Simulation summary

- NaRb3H4 (space group Pmmm), Pmm2 order: DFT-PBE energy difference ΔE with respect to the Pmmm ordered configuration 0.000 meV/atom
- ReSSe (space group R3m, rhombohedral): DFT-r2SCAN N(E) within ~0.2 eV of E_F 0.973 states/eV per atom, mean Fermi speed 2.280 10⁵ m/s
- TaWMoS6 (space group P3m1, trigonal), +1.5% (0001) biaxial strain, out-of-plane dimension fixed: vdW-DF-cx N(E) within ~0.2 eV of E_F 0.274 states/eV per atom
- In2BAlN4 (space group Pm, monoclinic): DFT-PBE directionally averaged hole effective mass (harmonic mean) 0.394 mₑ
- WMn2Sn (space group Fm-3m, cubic): DFT-PBE cell volume per atom 14 A^3/atom; vs experiment: volume = 15.75 Å³/atom (diffraction)
- ordered GeS0.25Se0.75 (space group Cc, monoclinic): rev-vdW-DF2 directionally averaged hole effective mass (harmonic mean) 0.510 mₑ, energy difference ΔE with respect to the Pm ordered configuration -0.480 meV/atom
- Ni21Pb2C6 (space group Fm-3m, cubic): DFT-PBE formation energy 0.2 eV per atom
- Cd3Co3B4O12 (space group R3, rhombohedral): PBE+U magnetic moment 0.1 μB/atom